Calculated properties

When RuMo in R-3m, #166 is calculated with MACE-MPA-0 (machine-learned potential), the lowest zone-center optical phonon frequency (negative if imaginary) is 19.24 cm-1.
When YP in Fm-3m is calculated with GGA-PBEsol, the Hill shear modulus is 62.63 GPa, the VRH-averaged elastic modulus E is 152.9 GPa, the elastic tensor component C11 is 220.3 GPa, the elastic tensor component C12 is 26.96 GPa, the elastic tensor component C44 is 46.51 GPa and the highest Γ-point phonon frequency of the simulation cell is 288.4 cm-1.
When AlBN2 in P3m1, #156 (biaxially strained by +2.4% in the (10-10) plane, cell otherwise fixed) is calculated with GGA-PBEsol, the avg. NN distance r_NN is 1.655 Å, the shortest N–X distance (X in the first shell) is 1.541 Å and the d_max from N to its first coordination shell is 1.938 Å.
We ran GGA-PBEsol on NaCl-type lanthanum phosphide (external pressure of 4 GPa) (remark: without LO-TO splitting) and found that its highest-frequency Γ mode without LO–TO splitting is 186 cm-1.
When LiAg in R-3m is calculated with GGA-PBEsol, the K_0 is 50 GPa.
We ran GGA-PBEsol on MoSiC2 in P-4m2, #115 and found that its crystallographic density D_x is 5.296 g/cc, its avg. NN distance r_NN is 1.934 Å, its a-axis lattice constant is 3.118 Å, its lattice constant c is 4.776 Å and its mean bond length between the Mo site and its 4 nearest neighbours is 2.027 Å.
We ran PBE+D3(BJ) on 2H-silicon carbide (biaxial ε_∥ = -1.5%, (10-10) plane) and found that its atomic volume is 10.0 Å^3/atom. As measured, unstrained SiC (P63mc) has a volume of 10.34 Å³/atom (diffraction).
When SrGa2 in P6/mmm is calculated with revPBE, the D(E) averaged from about 0.2 eV below to about 0.2 eV above E_F is 0.435 states/eV per atom and the average electron speed at the Fermi level is 5.435 10⁵ m/s.
We ran PET-OMAD-S (machine-learned potential) on LaPd2Ga2 in I4/mmm (remark: doubtful: it relaxed to a cell whose proportions differ from the given one's by over 8%) and found that its Hill shear modulus is 15.72 GPa, its VRH-averaged elastic modulus E is 44.63 GPa, its elastic tensor component C11 is 94.90 GPa, its elastic tensor component C12 is 88.77 GPa, its elastic tensor component C13 is 90.44 GPa and its elastic tensor component C33 is 113.9 GPa.
We ran LDA (VWN) on tantalum phosphide (TaP) in P-6m2, #187 and found that its theoretical VBM–CBM gap is 0.00 eV. When TaP (I41md) is measured, the band gap is 0 eV (metallic, no gap).
When ditantalum silicide (Ta2Si) in I4/mcm, #140 (external pressure of 4 GPa) is calculated with PET-OMAD-S (machine-learned potential), the atomic volume is 15.5 Å^3/atom.
We ran GGA-PBEsol on BaCu2Se2 in I4/mmm (remark: doubtful: the gap is so narrow that the bands may be inverted) and found that its harmonic average of the effective mass of holes over crystal directions is 0.322 m₀.
When InAlNSb in R3m, #160 is calculated with r2SCAN meta-GGA, the atomic volume is 21.6 Å^3/atom.
We ran GGA-PBEsol on GaAl2P2As in P3m1, #156 (biaxial ε_∥ = +1%, (0001) plane) and found that its a-axis lattice constant is 3.951 Å, its lattice constant c is 9.528 Å, its crystallographic density D_x is 3.360 g/cc, its avg. NN distance r_NN is 2.385 Å, its shortest Al–X distance (X in the first shell) is 2.368 Å and its d_max from Al to its first coordination shell is 2.434 Å.
When TiTaCN in P4/mmm, #123 is calculated with PW91, the D(E) averaged from about 0.2 eV below to about 0.2 eV above E_F is 0.343 states/eV per atom and the average electron speed at the Fermi level is 7.918 10⁵ m/s.
When ceria (CeO2) in Fm-3m (-1.5% biaxial strain in the (001) plane) is calculated with WC, the atomic volume is 12.9 Å^3/atom. When unstrained CeO2 (Fm-3m) is measured, the volume is 13.18 Å³/atom (298 K, diffraction).
When B1 potassium iodide (external pressure of 1 GPa) is calculated with GGA-PBEsol (remark: doubtful), the isotropically averaged linear thermal expansion coefficient (TEC) at 300 K is 29.34 ppm/°C and the average Grüneisen parameter at 300 K is 1.478. Experimentally, KI (Fm-3m) at ambient pressure has a linear thermal expansion coefficient of 42 10⁻⁶/K (single crystal) and a Grüneisen parameter of 1.41.
We ran MACE-MPA-0 (machine-learned potential) on Ti2IrAl in P4/mmm (remark: doubtful: it relaxed to a cell whose proportions differ from the given one's by over 8%; without LO-TO splitting) and found that its highest-frequency Γ mode without LO–TO splitting is 289 cm-1.
We ran GGA-PBEsol on γ-vanadium dihydride (biaxially strained by -1.5% in the (001) plane, cell otherwise fixed) and found that its avg. NN distance r_NN is 1.785 Å, its shortest H–X distance (X in the first shell) is 1.785 Å and its d_max from H to its first coordination shell is 1.785 Å.
We ran PET-OMAD-S (machine-learned potential) on calcium disilicide (CaSi2) in I41/amd, #141 and found that its K_0 is 64 GPa.
When cadmium chloride (CdCl2) in R-3m, #166 (biaxial ε_∥ = -1.2%, (0001) plane) is calculated with PBE+D3(BJ), the a-axis lattice constant is 3.802 Å, the lattice constant c is 17.65 Å, the crystallographic density D_x is 4.134 g/cc, the avg. NN distance r_NN is 2.639 Å, the shortest Cd–X distance (X in the first shell) is 2.639 Å and the d_max from Cd to its first coordination shell is 2.639 Å. When unstrained CdCl2 (C19, R-3m) is measured, the density is 4.047 g/cm³. When unstrained CdCl2 (CdCl2 type, R-3m) is measured, a = 3.85, c = 17.46 Å.
When w-BN in P63mc is calculated with GFN1-xTB (tight binding) (remark: doubtful), the conduction-band effective mass is 1.34 m₀.
When diamond (carbon) (biaxial ε_∥ = -1%, (001) plane) is calculated with GGA-PBEsol, the static refractive index n(0) averaged over directions is 2.418 and the birefringence (n_e − n_o) is 0.029. When unstrained C (diamond, Fd-3m) is measured, the refractive index is 2.417 (white light). When unstrained C (graphite, P63/mmc) is measured, the size of the birefringence is 0.5 (single crystal).
We ran r2SCAN meta-GGA on WMoN in R3m, #160 (constrained to the TaMoN lattice) and found that its (ρλ)_ab is 10.51 10⁻¹⁶ Ω m² and its bulk resistivity × MFP, c direction is 15.28 10⁻¹⁶ Ω m².
We ran PBE0 on In2AlAs3 in I-4m2, #119 and found that its theoretical VBM–CBM gap is 1.71 eV.
When BeCdSSe in P3m1, #156 (biaxially strained by -2.25% in the (0001) plane, cell otherwise fixed) is calculated with PBE0@PBE, the theoretical direct band gap is 2.528 eV.
We ran GGA-PBEsol on alpha-calcium fluoride and found that its a-axis lattice constant is 5.426 Å, its crystallographic density D_x is 3.245 g/cc, its avg. NN distance r_NN is 2.350 Å and its mean interatomic distance between calcium and its 8 nearest neighbouring atoms is 2.350 Å. Measurements on it find a = 5.463 Å (diffraction) and a density of 3.18 g/cm³ (CaF2 type).
We ran GW (G0W0@PBE) on rutile tin dioxide in P42/mnm, #136 and found that its theoretical VBM–CBM gap is 2.28 eV. Experiment gives it a band gap of 3.5 eV (n-type electrode).
When tiemannite (mercury selenide) (external pressure of 2 GPa) is calculated with GGA-PBEsol, the Hill shear modulus is 12.93 GPa, the VRH-averaged elastic modulus E is 36.23 GPa, the elastic tensor component C11 is 69.93 GPa, the elastic tensor component C12 is 57.02 GPa, the elastic tensor component C44 is 20.52 GPa and the ν_VRH is 0.402. Experimentally, HgSe (F-43m) at ambient pressure has a shear modulus of 14.8 GPa (isotropic average of measured elastic constants), a C11 of 62.2 GPa (ultrasonic wave velocities), a C12 of 51.9 GPa and a Poisson's ratio of 0.361 (isotropic average of measured elastic constants). Experimentally, HgSe (zinc blende, F-43m) at ambient pressure has a C44 of 22.7 GPa (292 K, ultrasound).
We ran GGA-PBEsol on TaAl in P-3m1 and found that its D(E) averaged from about 0.2 eV below to about 0.2 eV above E_F is 0.604 states/eV per atom and its average electron speed at the Fermi level is 4.212 10⁵ m/s.
When Ga3NP2 in I-4m2, #119 (biaxial ε_∥ = +0.75%, (001) plane) is calculated with GGA-PBEsol (remark: doubtful), the strain along the (001) plane normal is -0.684 %.
We ran GGA-PBEsol on Hf2SiGeS2 in P-4m2 and found that its polycrystalline transverse sound velocity is 3.345 km/s and its Debye temperature (elastic) is 433.0 K.